With HSE06, we obtain for indium incorporated on the cadmium sublattice (In_Cd) (site 1 of 3) in Cd3ZnSe2Te2 [Pmm2, No. 25] (1 in 12) a calculated widest gap near the Fermi level of 1.097 eV and a calculated gap between filled and empty levels of 0.000 eV.

With PBEsol, we obtain for La2SnO5 [Pbam, No. 55] a calculated widest gap near the Fermi level of 2.197 eV and a calculated gap between filled and empty levels of 2.197 eV.

With rVV10, we obtain for PdGeS2Se [C2/m, No. 12] a calculated widest gap near the Fermi level of 0.890 eV and a calculated gap between filled and empty levels of 0.890 eV.

With N12-SX, we obtain for Mg3MnN3 [P3, No. 143] a calculated widest gap near the Fermi level of 2.156 eV, a calculated gap between filled and empty levels of 2.156 eV and a largest spin moment on one atom of 1.677 μB.

With DD-r2SCANH, we obtain for Tl4SiS4 [Cc] a calculated widest gap near the Fermi level of 3.099 eV and a calculated gap between filled and empty levels of 3.099 eV. In the lab, Tl4SiS4 (phase not stated) shows a band gap of 2.2 eV.

Calculations on LaAlB2O6 [R-3, No. 148] with HSEsol yield a calculated widest gap near the Fermi level of 7.125 eV and a calculated gap between filled and empty levels of 7.125 eV.

With HSE06, we obtain for Ti substituting for Zr (next to 6 S) in a sheet of Hf3Zr2S8Te2 (1 in 4) a calculated widest gap near the Fermi level of 0.250 eV and a calculated gap between filled and empty levels of 0.250 eV.

With r2SCAN50+SOC, we obtain for silver antimony sulfide (AgSbS2) [Pnma, No. 62] a calculated widest gap near the Fermi level of 4.088 eV and a calculated gap between filled and empty levels of 4.088 eV. When AgSbS2 (miargyrite, monoclinic, Cc) is measured, the band gap is 1.72 eV (powder, diffuse reflectance spectroscopy).

Calculations on germanium incorporated on the cadmium sublattice (Ge_Cd) in zinc-blende cadmium sulfide (1 in 16) with revPBE0 yield a calculated widest gap near the Fermi level of 2.151 eV and a calculated gap between filled and empty levels of 2.151 eV. In the lab, undoped CdS (sphalerite, F-43m) shows a band gap of 2.42 eV (298 K).

Calculations on Zn17AgSe18 [R3m, No. 160] with PBEsol yield a calculated widest gap near the Fermi level of 1.102 eV and a calculated gap between filled and empty levels of 0.000 eV.

With BEEF-vdW, we obtain for Si substituting for Ga (site 3 of 3) in Ga5Al2As7 [Imm2] (1 in 10) a calculated widest gap near the Fermi level of 0.686 eV and a calculated gap between filled and empty levels of 0.000 eV.

With DSH, we obtain for the neutral selenium self-interstitial (Se_i) in ScAgSe2 [R3m, No. 160] (28-atom cell) a calculated widest gap near the Fermi level of 2.081 eV and a calculated gap between filled and empty levels of 2.081 eV.

With SCAN0, we obtain for indium germanate (In2Ge2O7) [Fd-3m, No. 227] a calculated widest gap near the Fermi level of 4.165 eV and a calculated gap between filled and empty levels of 4.165 eV. In the lab, In2Ge2O7 (C2/m) shows a band gap of 4.43 eV.

With HSE06, we obtain for hafnium incorporated on the niobium sublattice (Hf_Nb) in Ca2LaNbO6 [R3, No. 146] (1 in 4) (remark: doubtful: the k-mesh, or the interpolation on it, may be too coarse) a calculated widest gap near the Fermi level of 3.677 eV and a calculated gap between filled and empty levels of 1.645 eV.

With r2SCAN+D3(BJ)-ATM, we obtain for La5NO2S4 [P-1, No. 2] a calculated widest gap near the Fermi level of 1.730 eV and a calculated gap between filled and empty levels of 1.730 eV.

Calculations on iodine incorporated on the sulfur sublattice (I_S) (site 2 of 3) in silver thiophosphate (Ag3PS4) [Pmn2_1, No. 31] (1 in 16) with HSE06 yield a calculated widest gap near the Fermi level of 0.975 eV, a calculated gap between filled and empty levels of 0.975 eV, a net spin moment of the cell of 1 μB and a largest spin moment on one atom of 0.230 μB. In experiments on undoped Ag3PS4 (Pmn21), the optical gap is 2.43 eV (at room temperature, by diffuse reflectance).

With HSE06, we obtain for arsenic incorporated on the selenium sublattice (As_Se) in Cu2HgGeS2Se2 [C2, No. 5] (1 in 8) a calculated widest gap near the Fermi level of 0.555 eV and a calculated gap between filled and empty levels of 0.000 eV.

Calculations on iridium incorporated on the titanium sublattice (Ir_Ti) in 1T-titanium disulfide [P-3m1, No. 164] (1 in 9) with r2SCAN+D3(BJ) yield a calculated widest gap near the Fermi level of 0.271 eV and a calculated gap between filled and empty levels of 0.000 eV. As measured, undoped TiS2 (P-3m1) has a band gap of 0.2 eV (approximate, degenerate semiconductor).

With PBEsol, we obtain for Br substituting for F in BaZnCO3F2 [P63/m] (1 in 12) a calculated widest gap near the Fermi level of 4.624 eV and a calculated gap between filled and empty levels of 4.624 eV.

Calculations on silver tetracyanoborate (AgBC4N4) [P-43m, No. 215] with HSEsol yield a calculated widest gap near the Fermi level of 5.992 eV and a calculated gap between filled and empty levels of 5.992 eV.

With HISS, we obtain for zinc incorporated on the molybdenum sublattice (Zn_Mo) in scheelite-type strontium molybdate [I4_1/a, No. 88] (1 in 8) (remark: doubtful) a calculated widest gap near the Fermi level of 4.396 eV.

Calculations on chlorine incorporated on the sulfur sublattice (Cl_S) (site 1 of 2) in Ag2Al2S3Te [C2, No. 5] (1 in 12) with BLYP yield a calculated widest gap near the Fermi level of 1.352 eV and a calculated gap between filled and empty levels of 0.000 eV.

With HISS, we obtain for a neutral Cd vacancy (next to 4 S) in Cd2Zn3S3Se2 [Imm2] (30-atom cell) (remark: doubtful: the run may have ended in a false, metastable or unconverged electronic or spin state) a calculated widest gap near the Fermi level of 2.474 eV, a calculated gap between filled and empty levels of 0.000 eV, a net spin moment of the cell of 2 μB and a largest spin moment on one atom of 0.307 μB.

With r²SCAN, we obtain for vanadium incorporated on the phosphorus sublattice (site 1 of 5) in beryllium diphosphide (BeP2) [C2/c, No. 15] (1 in 16) a calculated widest gap near the Fermi level of 0.640 eV and a calculated gap between filled and empty levels of 0.640 eV.

With AM05, we obtain for zinc incorporated on the molybdenum sublattice (Zn_Mo) (site 2 of 2) in beta′-molybdenum trioxide (1 in 8) (remark: doubtful) a calculated widest gap near the Fermi level of 0.639 eV. When undoped MoO3 (α, orthorhombic) is measured, the band gap is 3.0 eV (bulk, approximate value).

With r2SCAN+rVV10, we obtain for niobium incorporated on the silicon sublattice (Nb_Si) (site 2 of 2) in pseudowollastonite-type strontium metasilicate (1 in 6) a calculated widest gap near the Fermi level of 3.205 eV and a calculated gap between filled and empty levels of 1.423 eV.

With HSE06, we obtain for Ag5InF8 [I-4, No. 82] a calculated widest gap near the Fermi level of 1.866 eV and a calculated gap between filled and empty levels of 1.866 eV.

Calculations on S substituting for I in Cu2HgI4 [P-42m] (1 in 16) with vdW-DF3-opt1 (remark: doubtful: the result may have an error that comes from the set-up or the analysis) yield a calculated widest gap near the Fermi level of 0.390 eV. Measurements on Cu2HgI4 (I-42m) find a band gap of 1.96 eV (film, optical measurement).

Calculations on O1-nickel dioxide [P-3m1, No. 164] with HSE12s yield a calculated widest gap near the Fermi level of 2.593 eV and a calculated gap between filled and empty levels of 2.593 eV.

Calculations on KNa2Ag3P2 [R-3m, No. 166] with r2SCAN+D3(BJ) yield a calculated widest gap near the Fermi level of 0.876 eV and a calculated gap between filled and empty levels of 0.876 eV.

With DD-PBE0, we obtain for W4STe7 [P1, No. 1] a calculated widest gap near the Fermi level of 0.905 eV and a calculated gap between filled and empty levels of 0.905 eV.

With HSE06, we obtain for cadmium incorporated on the vanadium sublattice (Cd_V) in tetragonal zircon bismuth vanadate (1 in 6) a calculated widest gap near the Fermi level of 1.913 eV and a calculated gap between filled and empty levels of 0.000 eV.